Computed values

Formula; Symmetry; System; Theory; Remark; Result; experiment
Cu6InSn; P4/mmm, No. 123; -; MACE-MPA-0 (machine-learned potential); without LO-TO splitting; maximum zone-center phonon frequency (no LO-TO splitting) 189 cm-1; -
HfNiGe2Si2; C2; at 5 GPa; PBEsol; -; D(E) averaged from about 0.2 eV below to about 0.2 eV above EF 0.530 states/eV per atom; -
BaSr2Sn3O9; P4/mmm, No. 123; +1.5% (001) biaxial strain; PBEsol; -; "unit cell dimension a 4.146 Å; c-axis lattice parameter 12.15 Å; mass density 6.461 g/cm^3; average nearest-neighbor distance 2.215 Å; shortest Sn–X distance (X in the first shell) 2.012 Å; maximum distance from Sn to its first-shell neighbors 2.073 Å"; -
SnTiO4; P63, No. 173; -; PBEsol; doubtful; calculated bandgap 3.93 eV; -
SrCaFeNbO6; F-43m; -; SCAN; -; calculated bandgap 0.00 eV; -
Ti3V2C2N3; R3m, No. 160; +1.8% [0001]/[1-100] shear strain; PET-OMat-S (machine-learned potential); -; "energy relative to the unstrained structure 1.548 meV/atom; shear stress τ 2.995 GPa"; -
trigonal elemental selenium; P3121, No. 152; -; PBE+D3+SOC; doubtful: it relaxed to a cell whose proportions differ from the given one's by over 8%; calculated bandgap 0.34 eV; band gap = 1.8 eV (hexagonal selenium, quoted experimental value)
Cu2Ge2Se2TeS; Pm, No. 6; -; optB88-vdW; -; calculated bandgap 0.00 eV; -